Computed values

r2SCAN run on BaAgAsO4 [No. 112] finished: electron effective mass = 0.48 m_0
LDA run on 3R-CaSi2 [R-3m] finished: compression modulus = 68 GPa
PBEsol+U run on SrCuCrS3 [No. 63], parallel spin alignment finished: maximum site-projected spin moment = 2.991 μB
rVV10 run on InSbS2 [R3m] (remark: doubtful) finished: electron effective mass = 0.35 m_0
r2SCAN run on YSc3In2N6 [Amm2], -1.2% biaxial strain in the (001) plane finished: atomic volume = 12.3 Å^3/atom
PBEsol run on TaMoIr2Co4 [Amm2] finished: compression modulus = 305 GPa
HSE06+BSE run on RbSrCl3 [P4/mbm] finished: n at 589 nm including e–h interaction = 1.736
r2SCAN run on InAlP2 [P-4m2] finished: formation energy per atom = -0.55 eV/atom
SevenNet-l3i5 (machine-learned potential) run on ScMnSi [No. 129] finished: atomic volume = 16.3 Å^3/atom
LDA run on ordered Hf0.5Ti0.5S0.5SeTe0.5 [No. 6], [001]–[010] shear strain: +6.75% (remark: doubtful: the cells may differ in a second way, such as a distortion that only some of them made, so their differences needn't come from the stated change) finished: mean density of states in a window of roughly ±0.2 eV centred on EF = 0.169 states/eV per atom
HSE06+D3 run on C10H12O8 [No. 2] finished: calculated band gap = 4.62 eV
PBEsol+DMFT run on Zr3TiS [Pm-3m] finished: highest long-lived on-site d-electron moment in the paramagnetic (PM) phase = 0.521 μB, largest instantaneous d-electron local moment = 1.744 μB, effective mass enhancement = 1.272
SOGGA11 run on Pt2Cu3Al2 [No. 160] finished: mean density of states in a window of roughly ±0.2 eV centred on EF = 0.420 states/eV per atom
mTASK run on Fe2Ru9Cu [No. 123], at the lattice parameters of Fe2Ni9Cu finished: mean density of states in a window of roughly ±0.4 eV centred on EF = 0.813 states/eV per atom
PBEsol+DMFT run on CrPt7 [Fm-3m] finished: highest long-lived on-site d-electron moment in the paramagnetic (PM) phase = 4.043 μB, largest instantaneous d-electron local moment = 4.176 μB
HSE06 run on NbNiSi3 [No. 65], under uniaxial strain of +1.6% in the [001] direction, other dimensions fixed finished: mean density of states in a window of roughly ±0.2 eV centred on EF = 0.404 states/eV per atom, strain-induced change in total energy = 2.996 meV atom⁻¹, uniaxial stress (+ tensile, − compressive) = 4.231 GPa
EV93 run on Na2SiSe3 [Cmc21] finished: mean clamped-ion dielectric constant = 4.087, n∞ (orientational average) = 2.022
r2SCAN+rVV10 run on Pt2TaS6 [No. 12] (remark: doubtful: it includes the strain energy of another functional's geometry) finished: formation energy per atom = -0.65 eV/atom
HSE06 run on Hg3PbS2Se2 [No. 35] (remark: doubtful: it relaxed to a cell whose proportions differ from the given one's by over 8%) finished: calculated band gap = 1.11 eV
r2SCAN run on ordered HgS0.5Te0.5 [No. 26], at the lattice parameters of Pb2STe finished: calculated band gap = 0.22 eV
r2SCAN run on Sc5AsS4 [No. 71] finished: calculated band gap = 0.00 eV
TPSSh run on Na2LaYS4 [P2/m], on the lattice of Na2LaYSe4 finished: calculated band gap = 3.38 eV
LDA run on gamma′-trinickel aluminide finished: mean density of states in a window of roughly ±0.2 eV centred on EF = 1.076 states/eV per atom, average electron speed at the Fermi level = 2.233 10⁵ m/s, spin polarization near EF = -14.30 %, maximum site-projected spin moment = 0.134 μB [experimental value: ordered moment = 0.075 μB (cubic Cu3Au type (L1_2), for Ni, magnetisation)]
HSE06 run on Fe2AgSe2 [No. 139], at the lattice parameters of Fe2TlSe2 finished: magnetization M = 1.31 Bohr magnetons per atom